We ran PBE on F_i⁰ in rock-salt PbSe (32-site supercell) and found that its calculated largest eigenvalue gap in the neighborhood of the Fermi level is 0.444 eV and its calculated highest occupied to lowest unoccupied eigenvalue gap is 0.000 eV. Experiment gives undoped PbSe (cubic, Fm-3m) a band gap of 0.28 eV. We ran PBE on a neutral O vacancy (site 3 of 4) in BaSrTi2O6 (P4mm) (30-atom cell) (remark: doubtful: the moment doesn't fit the electron count, so bands are partly filled on this k-mesh) and found that its total spin magnetic moment of the cell is 1.397 μ_B and its highest spin moment of any atom is 0.141 μ_B. We ran rev-vdW-DF2 on a neutral Te vacancy (site 6 of 7) in GeBiSb3Te7 (P3m1) (36-atom cell, from the pure elements) (remark: doubtful) and found that its E_form is 1.9 eV. When diamond-cubic Ge is calculated with SCAN (remark: doubtful: so small a gap may close between the k-points), the calculated E_gap is 0.1 eV. When a sheet of SnPtSSe3 (Pm) (1 layer) is calculated with rev-vdW-DF2 (remark: doubtful), the VBM depth below vacuum is 5.5 eV. We ran PBE on Ti2CN(11-20) (R-3m) (t_film = 6.1 Å) and found that its nearest-neighbor distance averaged over all atoms is 2.009 Å, its extent of the slab's atomic coordinates along the surface normal is 4.585 Å and its closest atom–atom distance is 1.977 Å. We ran PBE on ordered Ge0.75Si0.25(11-20) (P3m1) (H-passivated thin film, t = 6.0 Å) and found that its calculated E_gap is 1.9 eV. When GeSc2Se2Te2(100) (Imm2) (t_film = 8.5 Å) is calculated with optB88-vdW, the VBM depth below vacuum is 4.9 eV. We ran r2SCAN on Si_In in TlInP2 (Cm) (biaxially strained by -2% in the (11-20) plane ({110} in cubic notation), substituted fraction 1/9) and found that its energy of substitution is 1.1 eV. When Cd_Al in Ga5AlP6 (P3m1) (1 of 4 replaced) is calculated with PBE (remark: doubtful: the moment doesn't fit the electron count, so bands are partly filled on this k-mesh), the total spin magnetic moment of the cell is 0.555 μ_B and the highest spin moment of any atom is 0.066 μ_B. When rock-salt PbTe(001) (Fm-3m) (t_film = 13.1 Å) is calculated with HSE06, the calculated E_gap is 1.6 eV. In experiments on bulk PbTe (rock salt, Fm-3m), the band gap is 0.19 eV (4 K, earlier experiment). We ran PW91 on the (010) surface of YIn2N3 (Immm) (9.6 Å film) and found that its calculated lowest direct band-gap energy E_dir is 0.483 eV. When half-Heusler LiZnP is calculated with HSE06@PBE, the calculated E_gap is 2.0 eV. Measurements on it find a band gap of 2.04 eV (half-Heusler). We ran LDA on CrMnTe2(11-20) (R3m) (t_film = 8.9 Å) and found that its E_vac − E_F is 5.0 eV. We ran PBE+D3(BJ) on Se_S⁰ (site 3 of 3) in ordered ZrS1.5Se0.5 (P3m1) (54-site supercell) and found that its mean outward NN displacement Δr around the defect is 0.032 Å and its largest atomic shift in the host crystal is 0.034 Å. We ran PBEsol on zinc-blende GaBi(110) (t_film = 6.7 Å) and found that its density of states within about 0.2 eV of the Fermi energy is 0.172 states/eV per atom. We ran revPBE+D3(BJ) on ordered Mg0.2Cd0.2Zn0.6S(11-20) (R3m) (t_film = 7.8 Å) and found that its VBM depth below vacuum is 6.0 eV. We ran AM05 on Pd substituting for Ru in RuNiAl4 (R-3m) (1 in 4) (remark: doubtful: it includes the strain energy of another functional's geometry) and found that its energy of substitution is -1.2 eV. When GaAlNP(11-20) (R3m) (t_film = 8.6 Å) is calculated with PBEsol, the EA is 4.4 eV. When ordered In0.5Al0.5P0.5As0.5(11-20) (R3m) (t_film = 8.1 Å) is calculated with PBE+rVV10L, the VBM depth below vacuum is 5.3 eV. When a freestanding sheet of 2H-SnS2 (2 monolayers) is calculated with HSE06@PBE, the EA is 4.9 eV. In the lab, SnS2 (P-3m1) shows an electron affinity of 4.2 eV. When the (0001) surface of lonsdaleite (C) (H-passivated thin film, t = 10.4 Å) is calculated with PBE+D3(BJ), the VBM depth below vacuum is 3.3 eV. We ran PBEsol on LiLaSb2(100) (P4/nmm) (t_film = 8.7 Å) and found that its E_vac − E_F is 4.0 eV. We ran MACE-MPA-0+D3(BJ) (machine-learned potential) on NiGa2S4 (P-3m1) (remark: not the ground state) and found that its mean atomic volume is 19 Å³ per atom.